Calculated properties

NbWMo2S8 in #25 (-1% uniaxial strain along [010]) was studied in vdW-DF-C09, where its density of states within about 0.4 eV of the Fermi level equals 0.241 states/eV per atom.
AgGaOSe in #160 was studied in DFT (LDA), where its volume equals 14.8 Å³ per atom.
Within DFT-PBE, GaAl2PAs2 in P3m1 (-0.75% uniaxial strain along [0001]) is found to have a calculated smallest direct gap of 1.284 eV.
As measured, unstrained TiO2 (rutile, P42/mnm) has an electronic permittivity of 7.37 (weighted mean over directions), a refractive index of 2.584 (at 618 nm) and a size of the birefringence of 0.2869 (at 589 nm, 298 K). Within DFT (r2SCAN), rutile TiO2 (-0.5% biaxial strain in the (001) plane) is found to have a lowest optical phonon at the zone centre (negative if imaginary) of 81.13 cm⁻¹, a mean electronic relative permittivity of 7.018, a long-wavelength refractive index (mean over directions) of 2.649 and a birefringence (extraordinary less ordinary index) of 0.215.
Within DFT (r2SCAN), PtNi3GeSi3 in #6 (+1.5% uniaxial strain along [100]) is found to have a calculated band gap of 0.00 eV.
cubic perovskite LaCoO3 (at 7.5 GPa) was studied in DFT (r2SCAN), where its density of states within about 0.2 eV of the Fermi level equals 0.791 states/eV per atom and its spin polarisation near the Fermi level equals -80.53 %.
Within DFT-PBE, BaPbTi2O6 in #44 is found to have a calculated smallest direct gap of 2.563 eV.
Within DFT-PBE, Ni4SiGe3 in Cm is found to have a density of states within about 0.2 eV of the Fermi level of 0.360 states/eV per atom.
GeSi2 in #164 was studied in DFT-PBE, where its calculated band gap equals 0.57 eV.
Experimentally, HfV2 (Fd-3m) has a = 7.37 Å (C15 (MgCu2 type), X-ray diffraction) and a density of 9.3 g/cm³ (Laves C15). C15 HfV2 in #227 was studied in DFT-PBEsol, where its lattice constant a equals 7.215 Å, its density equals 9.916 g/cm³ and its mean distance to the nearest neighbour equals 2.698 Å.
Within DFT-PBE, ordered InP0.5Sb0.5 in #25 is found to have a lattice constant a of 4.454 Å, a lattice constant b of 4.455 Å, a lattice constant c of 25.12 Å, a density of 5.095 g/cm³ and a mean distance to the nearest neighbour of 2.692 Å.
AlBN2 in P-6m2 (at 0.5 GPa) was studied in PBE+D3(BJ), where its calculated band gap equals 2.27 eV.
CuF in #139 was studied in hybrid DFT (HSE06), where its largest spin moment on one atom equals 0.001 μB.
Experiment gives SnO2 (Pbcn) a band gap of 3.74 eV (film, optical transmission). Within hybrid DFT (HSE06), alpha-PbO2-type SnO2 is found to have a calculated smallest direct gap of 3.046 eV.
Within DFT (r2SCAN), TaVO4 in Cmmm (at 5 GPa) is found to have a spin polarisation near the Fermi level of 93.34 % and a largest spin moment on one atom of 1.770 μB.
Within DFT (r2SCAN), CdHg3Zn2O6 in #156 (at 9 GPa) is found to have a change in volume of -7.961 %.
ordered RbNaSe1.5S1.5 in #8 was studied in DFT-PBE, where its lowest optical phonon at the zone centre (negative if imaginary) equals -34.42 cm⁻¹.
LiGaS2 in #160 was studied in PBEsol+D3, where its lowest optical phonon at the zone centre (negative if imaginary) equals 91.20 cm⁻¹.
BiAsSTe2 in #160 was studied in PBE+D3(BJ), where its lowest optical phonon at the zone centre (negative if imaginary) equals 43.11 cm⁻¹.
Within PET-OMAD-S (machine-learned potential), MoWO6 in P4mm is found to have a volume of 13.9 Å³ per atom.
Within SevenNet-0 (machine-learned potential), Cu2PdH2 in #139 is found to have a volume of 9.3 Å³ per atom.
PdAu in #166 (+2.4% uniaxial strain along [1-100]) was studied in DFT-PBEsol, where its volume equals 15.8 Å³ per atom.
Within DFT (r2SCAN), Sr2BiTaO6 in #14 is found to have a volume of 14.9 Å³ per atom.
As measured, GaAs (P63mc) has a highest zone-centre phonon of 267 cm⁻¹ (nanostructure, Raman scattering at room temperature). Within DFT-PBE, wurtzite GaAs in #186 (+1% biaxial strain in the (10-10) plane) (remark: without LO-TO splitting) is found to have a highest zone-center phonon of 254 cm⁻¹.
Within DFT-PBEsol, TaNb5N6 in #25 (-0.5% biaxial strain in the (100) plane) is found to have a lattice constant a of 2.940 Å, a lattice constant b of 8.525 Å, a lattice constant c of 5.042 Å, a density of 9.584 g/cm³, a mean distance to the nearest neighbour of 2.202 Å and a shortest distance from Ta to its first shell of neighbours of 2.195 Å.
Co2CuAl2 in #139 was studied in DFT-PBEsol (remark: doubtful: it includes the strain energy of another functional's geometry), where its formation energy equals -0.22 eV per atom.
Within PBE+D3(BJ), a 2D slab of ordered Sn0.5Ge0.5Sb2Te4 (+1.6% uniaxial strain in its plane, at right angles to a shortest lattice vector, other dimensions held) (remark: doubtful: the gap is so narrow that the bands may be crossed or inverted) is found to have a calculated band gap of 0.11 eV.
Within PBE+D3, Ag2H2PCl in #38 is found to have a density of states within about 0.2 eV of the Fermi level of 0.068 states/eV per atom.
Within PBE+D3, In4Al2N3As3 in #25 is found to have a formation energy of -0.16 eV per atom.
CdTeMoO6 in #113 was studied in PBE+D3(BJ) (remark: without LO-TO splitting), where its highest zone-center phonon equals 939 cm⁻¹.
Zr2CN in #74 was studied in PET-MAD-S 1.6 (machine-learned potential), where its volume equals 12.6 Å³ per atom.
Within DFT-PBE, LuScSi2O7 in C2 is found to have a hole mass (harmonic mean over directions) of 2.874 m_e.